Computed values

Calculations on NbMoSe4 (No. 187) ((0001) in-plane biaxial strain of +1.5%) with GFN1-xTB (tight binding) (remark: doubtful: it relaxed to a cell whose proportions differ from the given one's by over 8%) yield a cell volume per atom of 19 Å3/atom. With r2SCAN meta-GGA, we obtain for M'-lutetium tantalate (external pressure of 5 GPa) a cell volume per atom of 12 Å3/atom. In the lab, LuTaO4 (P2/c) at ambient pressure shows a volume of 11.92 Å³/atom (diffraction). Calculations on CSi7 (No. 8) ((001) in-plane biaxial strain of +1.5%) with Tersoff (force field) yield a cell volume per atom of 17 Å3/atom. With DFT-LDA, we obtain for B2 RuTa (No. 221) a cell volume per atom of 15 Å3/atom. As measured, it has a volume of 16.19 Å³/atom (diffraction). Calculations on Y2OTe2 (No. 187) ([0001] axis strained uniaxially by +1%) with SevenNet-0+D3(BJ) (machine-learned potential) yield a cell volume per atom of 27 Å3/atom. With SevenNet-0 (machine-learned potential), we obtain for Pb2ZrTiO6 (Amm2) a cell volume per atom of 14 Å3/atom. Calculations on MgCd2ZnTe4 (No. 8) with DFT (PBEsol) yield a cell volume per atom of 32 Å3/atom. Calculations on PtSeTe (P3m1) (at 1 GPa) with optB88-vdW yield a cell volume per atom of 24 Å3/atom.